At the DFT-r2SCAN level, orthorhombic YScAl4 [Pmma, orthorhombic] shows a cell volume per atom of 19.1 Å^3/atom.

According to DFT-HSE06, In2SnGeGa2Se6 [Amm2] has a calculated energy band gap of 0.00 eV.

According to DFT-HSE06, ZrO2 [P42/nmc] (+1.5% shear strain between [100] and [001]) has a nearest-neighbor distance averaged over all atoms of 2.071 Å, a shortest Zr–neighbor distance in the first coordination shell of 2.070 Å and a d_max from Zr to its first coordination shell of 2.075 Å.

At the HISS level, monoclinic Sn6H14O5 [C2, monoclinic] (at 3 GPa) shows an electron effective mass m* of 0.54 mₑ.

According to GAM, monoclinic ordered Cu2ZnSi0.5Ge0.5Se3Te [Pm, monoclinic] (+1.8% shear strain between [010] and [100]) has an elastic strain energy of 0.647 meV per atom and a shearing stress of 0.470 GPa.

According to r2SCAN+D3(BJ), orthorhombic In2Te3 [Imm2, orthorhombic] has a cell volume per atom of 36.2 Å^3/atom. As measured, In2Te3 (F-43m) has a volume of 35.18 Å³/atom (diffraction).

According to r2SCAN+rVV10, Ca5Se2I6 [C2/m] has an electron effective mass m* of 0.64 mₑ.

At the SevenNet-0 (machine-learned potential) level, Fe7Au9 [I4/mmm] (remark: not the ground state) shows a cell volume per atom of 15.7 Å^3/atom.

At the SevenNet-l3i5 (machine-learned potential) level, orthorhombic ordered NaGaSe0.5Te1.5 [Fmm2, orthorhombic] shows a cell volume per atom of 28.2 Å^3/atom.

At the PET-OMat-S (machine-learned potential) level, trigonal CuCo3Au3In3 [P3m1, trigonal] shows a lowest optical phonon frequency at Γ (imaginary shown as negative) of 46.75 cm⁻¹.

At the MN12-SX level, tetragonal MgGeAs2 [P-4m2, tetragonal] shows a DOS within ~0.2 eV of E_F of 0.041 states/eV per atom.

At the DFT-HSE06 level, tetragonal YLuAl2O6 [P4/mmm, tetragonal] shows a calculated energy band gap of 4.52 eV.

According to SevenNet-0 (machine-learned potential), monoclinic NbSn3S5Se3 [Cm, monoclinic] has a cell volume per atom of 25.2 Å^3/atom.

At the r2SCANh level, rhombohedral ordered HgSe0.8Te0.2 [R3m, rhombohedral] (-1.5% biaxial strain in the (0001) plane) shows a calculated energy band gap of 0.00 eV.

At the PET-OMat-S (machine-learned potential) level, tetragonal LaEuMn2O6 [P4/mmm, tetragonal] shows a C44 of 88.49 GPa, a Poisson's ratio (Hill) of 0.273, an isotropic aggregate V_P of 6.285 km s⁻¹, a transverse elastic wave velocity in the polycrystal of 3.514 km s⁻¹ and a θ_D^el of 509.3 K.

According to DFT-PBEsol, rhombohedral TlGaF6 [R-3, rhombohedral] (+3% biaxial strain in the (0001) plane) (remark: doubtful) has a hole effective mass m_h* harmonically averaged over directions of 2.876 mₑ.

At the DFT (LDA) level, hexagonal ordered Cd0.5Zn0.5S0.5Se0.5 [P63mc, hexagonal] (on the lattice of MgZnSSe) shows a calculated energy band gap of 1.07 eV. In experiments on Cd0.5Zn0.5S0.5Se0.5 (wurtzite, P63mc), the band gap is 2.43 eV (film, 300 K, optical transmission).

At the MACE-MPA-0 (machine-learned potential) level, hexagonal Zr2FeAl3 [P63/mmc, hexagonal] (remark: not the ground state; without LO-TO splitting) shows a highest phonon wavenumber at q = 0 (without LO–TO splitting) of 349 cm⁻¹.

According to DFT-PBEsol, tetragonal UPtP2 [P4/nmm, tetragonal] (remark: without LO-TO splitting) has a highest phonon wavenumber at q = 0 (without LO–TO splitting) of 344 cm⁻¹.

At the DFT-PBEsol level, monoclinic TiCo5 [Cm, monoclinic] (-0.75% biaxial strain in the (010) plane) shows a cell volume per atom of 10.9 Å^3/atom.

According to vdW-DF2, monoclinic HfTa2Te6 [C2/m, monoclinic] (remark: doubtful: it includes the strain energy of another functional's geometry) has an E_form of -0.31 eV/atom.

At the vdW-DF-cx level, rock-salt GaTe [Fm-3m] shows a DOS within ~0.2 eV of E_F of 0.415 states/eV per atom and an average band velocity magnitude at E_F of 11.03 10⁵ m/s.

At the DFT-r2SCAN level, trigonal NiRuF6 [P312, trigonal] shows a cell volume per atom of 11.6 Å^3/atom.

At the DFT-r2SCAN level, orthorhombic Au2InSn [Pmmn, orthorhombic] (started as P21/m) shows a cell volume per atom of 22.6 Å^3/atom.

At the mBEEF level, trigonal ordered MoReS2.5Te1.5 [P3m1, trigonal] (remark: doubtful: it includes the strain energy of another functional's geometry) shows an E_form of -0.27 eV/atom.

According to HISS, orthorhombic Ti2Ag [Cmcm, orthorhombic] (remark: doubtful: it includes the strain energy of another functional's geometry) has an energy relative to the I4/mmm ordering of 72.93 meV per atom.

At the HSE06+D3 level, triclinic C11H13ClN2O [P-1, triclinic] shows an a-axis lattice constant of 7.182 Å, a b lattice parameter of 8.591 Å, a unit-cell parameter c of 9.779 Å, a density of 1.389 g cm⁻³, a nearest-neighbor distance averaged over all atoms of 1.155 Å and a shortest O–neighbor distance in the first coordination shell of 1.004 Å. When C11H13ClN2O (P-1) is measured, a = 7.348, b = 8.642, c = 9.832 Å (single crystal, 296 K, single-crystal X-ray diffraction, on the paper's own axes).

According to DFT (LDA), trigonal Ca2CdO3 [P-3m1, trigonal] has a calculated energy band gap of 2.38 eV.

At the optB88-vdW level, tetragonal Cl [I4/mmm, tetragonal] shows a cell volume per atom of 22.8 Å^3/atom. When Cl (Cmce) is measured, the volume is 28.35 Å³/atom (100 K, diffraction).

According to EAM (force field), orthorhombic TiNiCu4Al2 [Pmmm, orthorhombic] (+1% biaxial strain in the (010) plane) has a cell volume per atom of 14.1 Å^3/atom.

At the DFT-r2SCAN level, CsIO3 [R3m] (-2.4% biaxial strain in the (0001) plane, other dimensions held) shows an elastic strain energy of 5.980 meV per atom and an average of the two in-plane principal stresses (tension taken as positive) of -1.787 GPa.

According to RPA@PBEsol, orthorhombic NbMoB2 [Amm2, orthorhombic] (remark: doubtful: it includes the strain energy of another functional's geometry) has an E_form of -0.69 eV/atom.